First-principles data

At the DFT (r2SCAN) level, MgZnTe2 (P-4m2) shows a lattice thermal conductivity along a at 300 K by the Boltzmann equation in r2SCAN of 12.52 W/(m K), a lattice thermal conductivity along b at 300 K by the Boltzmann equation in r2SCAN of 12.52 W/(m K), a lattice thermal conductivity along c at 300 K by the Boltzmann equation in r2SCAN of 10.63 W/(m K), a free path beyond which half of the heat is carried at 300 K by the Boltzmann equation in r2SCAN of 198.9 nm, a mean lattice thermal conductivity with one isotope of each element at 300 K by the Boltzmann equation in r2SCAN of 12.37 W/(m K) and a share of the heat-carrying phonons' scattering that is by four-phonon collisions at 300 K by the Boltzmann equation in r2SCAN of 19.2 %. At the r2SCAN+rVV10 level, CuGaO₃SSr₂ (P4/nmm, no. 129) shows a lattice thermal conductivity along a at 300 K by the Boltzmann equation in r2SCAN of 4.03 W/(m K), a lattice thermal conductivity along b at 300 K by the Boltzmann equation in r2SCAN of 4.03 W/(m K), a lattice thermal conductivity along c at 300 K by the Boltzmann equation in r2SCAN of 1.71 W/(m K), a free path beyond which half of the heat is carried at 300 K by the Boltzmann equation in r2SCAN of 8.8 nm, a mean lattice thermal conductivity with one isotope of each element at 300 K by the Boltzmann equation in r2SCAN of 3.26 W/(m K) and a share of the heat-carrying phonons' scattering that is by four-phonon collisions at 300 K by the Boltzmann equation in r2SCAN of 14.6 %. At the DFT (r2SCAN) level, orthorhombic antiperovskite Ba₃OSi shows a bulk modulus of 41 GPa. At the phonons at Γ and the response to a field (r2SCAN+rVV10) level, Al₂SeTe₂ (Imm2, no. 44) shows a static permittivity, as AMSET was given it of 8.9 and a polar phonon's effective energy of 32 meV. At the DFT (r2SCAN) level, O₁₂Ru₂Y₅ (C2/m, no. 12) shows a largest atomic moment of 1.34 μB, a magnetisation of 0.00 T and a lead of parallel spins over the best other order of -12 meV per magnetic atom. According to an independent-particle absorption spectrum (r2SCAN, shifted to HSE06's gap), Ba3W2O9 (R-3c) has a computed height of the onset of absorption above the band gap of 0.19 eV, a birefringence at 589 nm of 0.111 and a refractive index at 589 nm of 2.06. In experiments on O4SrY2 (Pnma), the band gap is 6.1 eV (vacuum-ultraviolet reflectance). According to G0W0 with spin-orbit coupling, CaFe2O4-type O₄SrY₂ has a computed band gap of 6.05 eV. At the DFT (r2SCAN) level, the (21-31) face of Cu₁₇Sc₂ (R-3m, no. 166) shows a surface energy of 1.60 J/m2.